Simulation summary

## TaFeTe$_{3}$ (P2$_{1}$/m)
r2SCAN+rVV10 results
theoretical energy band gap: 0.1 eV

## PtMgO$_{3}$ (P2$_{1}$/c)
DFT-HSE06 results
theoretical energy band gap: 3.5 eV

## Ba3Zn7O10 (Pmmm)
DFT-r2SCAN results
theoretical energy band gap: 1.2 eV

## Al$_{2}$MgSiP$_{4}$ (Pc)
DD-r2SCANH results
theoretical energy band gap: 2.5 eV

## SnPtSe (P2$_{1}$3)
DFT-HSE06 results
theoretical energy band gap: 0.8 eV

## ZnSb$_{2}$ (I$\bar{4}$2d)
DFT-HSE06 results
theoretical energy band gap: 0.8 eV

## Ca4SnO5 (I4/m)
DFT-HSE06 results
theoretical energy band gap: 2.6 eV

## Al$_{2}$InSb$_{3}$ (Cmc2$_{1}$)
DFT-HSE06 results
theoretical energy band gap: 1.4 eV

## ZrGa$_{2}$ZnN$_{4}$ (P3m1)
DD-RSH-CAM with spin-orbit coupling results
theoretical energy band gap: 3.2 eV

## SnGeS2 (Pmn21)
rev-vdW-DF2 results
theoretical energy band gap: 0.8 eV

## Ge$_{9}$O$_{3}$N$_{10}$ (P2$_{1}$/m)
DFT-r2SCAN results
theoretical energy band gap: 2.7 eV

## KTeO3 (Fm-3m)
DFT-HSE06 results
theoretical energy band gap: 0.5 eV

## SiO$_{4}$Se (Pnma)
DFT-HSE06 results
theoretical energy band gap: 5.8 eV

## Zn$_{2}$HgSb$_{3}$ (P2$_{1}$/c)
DFT-HSE06 results
theoretical energy band gap: 0.6 eV

## Co$_{2}$BeO$_{4}$ (Imma)
DD-r2SCANH results
theoretical energy band gap: 2.0 eV

## Mo$_{2}$NaO$_{6}$ (P4/n)
r2SCAN+U results
theoretical energy band gap: 0.0 eV

## ZrTiSi (P-62m)
DFT-r2SCAN results
theoretical energy band gap: 0.0 eV

## Cd$_{2}$CaP$_{2}$ (P$\bar{3}$m1)
an optimally tuned hybrid with spin-orbit coupling results
theoretical energy band gap: 1.5 eV
observed: band gap 1.58 eV (powder, photoluminescence)

## Al$_{2}$AcN$_{3}$ (Cmc2$_{1}$)
DFT-r2SCAN results
theoretical energy band gap: 2.7 eV

## VGe2 (I4/mmm)
DFT-r2SCAN results
theoretical energy band gap: 0.0 eV

## NbCuRb$_{2}$Te$_{4}$ (Pca2$_{1}$)
DFT-r2SCAN results
theoretical energy band gap: 1.3 eV

## PdZnO$_{3}$ (P$\bar{3}$1c)
DFT-HSE06 results
theoretical energy band gap: 2.5 eV

## NbTiO$_{3}$N (Imm2)
DFT-r2SCAN results
theoretical energy band gap: 1.7 eV

## NiCo$_{2}$Fe (P4/mmm)
DFT-r2SCAN results
theoretical energy band gap: 0.0 eV